Computed values

Al2CS (11-20) (R3m), 6.9 Å slab by hybrid DFT (HSE06) → electron affinity 3.4 eV
α-PbO2-type SnO2 (100) (Pbcn), 9.6 Å slab by PBEsol+D3(BJ) → ionization potential 8.0 eV [experimental value: SnO2 (P42/mnm): ionisation energy = 7.9 eV (valence band maximum relative to vacuum)]
Ga2Al2SiO8 (C2/m) by DFT-PBEsol → hole mass (harmonic mean over directions) 3.422 m_e
3R-MoSe2, substitutional P impurity at the Se site (site 1 of 2), -0.75% biaxial strain in the (0001) plane, 1/24 doping by PBE+D3(BJ) → lattice constant a 3.259 Å, lattice constant c 18.70 Å, mean distance from the doped site to its 3 nearest neighbours 2.416 Å, change in volume per atom -1.985 %
Al3PAs2 (P3m1), neutral antisite P on the Al sublattice (next to 3 As and 1 P), biaxially strained by +1.2% in the (0001) plane ({111} in cubic notation), cell of 24 atoms, elemental reference states by DFT (LDA) (remark: doubtful: it includes the strain energy of another functional's geometry) → formation energy 2.5 eV
Lu2PBi (11-20) (R-3m), 8.0 Å slab by DFT-PBEsol → mean distance to the nearest neighbour 2.750 Å, distance between the film's outermost nuclei 6.792 Å, shortest distance between two atoms 2.647 Å
Sb2SeTe2 (P1), neutral Te-on-Sb antisite (site 1 of 4), 30-atom cell, from the pure elements by MACE-MPA-0+D3(BJ) (machine-learned potential) → formation energy 0.7 eV
Li6O2ClBr (P4/mmm), neutral antisite Br on the Cl sublattice, 40-site supercell, all Δμ = 0 relative to the elemental phases by WC (remark: doubtful: it includes the strain energy of another functional's geometry) → formation energy 0.5 eV
VW3Ge2Si6 (100) (C2/m), 7.9 Å slab by DFT-PBE → calculated band gap 0.0 eV
SbSBr (Pnma) by PBE+D3(BJ) → volume 26 Å³ per atom [experimental value: volume = 26.01 Å³/atom (diffraction)]
Ga4Se3S (P3m1), neutral Ga-on-S antisite, under -2.4% of biaxial strain in the (0001) plane, 32-atom cell by PBE+D4 (remark: doubtful: the moment doesn't fit the electron count, so bands are partly filled on this k-mesh) → calculated widest gap near the Fermi level 0.216 eV, calculated gap between filled and empty levels 0.000 eV
AgIn (100) (C2/m), 12.2 Å slab by DFT-PBE → work function 4.1 eV
rutile VO2 (001) (P42/mnm), 4.2 Å slab by hybrid DFT (HSE06) (remark: doubtful: this k-mesh is coarse for a metal) → electron affinity 4.6 eV
GaAl2N3 (Cmc21) by MACE-MPA-0 (machine-learned potential) → formation energy -1.2 eV per atom
CaSO4 (Pmn21), neutral vacant S site, 24-atom supercell by r2SCAN+D3(BJ)-ATM → net spin moment of the cell 6 μB, largest spin moment on one atom 1.653 μB
MgZnO2 (P-4m2), neutral Zn vacancy, 32-atom cell, from the pure elements by MACE-MPA-0 (machine-learned potential) → formation energy 4.4 eV
In2Al2P3As (P1), neutral antisite P on the Al sublattice (next to 2 As and 2 P), 32-atom supercell, +0.5% in-plane biaxial strain, (001)-oriented in the ordered crystal's frame, pure-element reservoirs by MACE-MPA-0 (machine-learned potential) → formation energy 2.3 eV
K2PtF6 (P-3m1) by HSE03 → calculated widest gap near the Fermi level 4.367 eV, calculated gap between filled and empty levels 4.367 eV
Ti2N2O (Cmc21) by MACE-MPA-0 (machine-learned potential) (remark: without LO-TO splitting) → highest zone-center phonon frequency 743 cm⁻¹
KNaTe (001) (Pnma), 14.1 Å slab by PBE+D4 → electron affinity 1.8 eV
galena (PbS) (Fm-3m), (001) surface, 15.0 Å film by DFT-PBEsol → ionization potential 4.3 eV [experimental value: PbS (Fm-3m): ionisation energy = 5 eV (photoemission threshold)]
ZrPtSi (110) (F-43m), 10.7 Å slab by DFT-PBEsol → ionization potential 3.9 eV
BaScO2I (Cmcm), neutral vacant I site, 30-site supercell, all Δμ = 0 relative to the elemental phases by DFT-PBE (remark: doubtful: it includes the strain energy of another functional's geometry) → formation energy 3.2 eV
HfZr4TiN6 (Cm), substitutional Se impurity at the N site (site 4 of 6), 16.7% Se doping by DFT (r2SCAN) → lattice constant a 12.90 Å, lattice constant b 3.210 Å, lattice constant c 7.941 Å, mean distance from the doped site to its 6 nearest neighbours 2.565 Å, change in volume per atom 12.02 %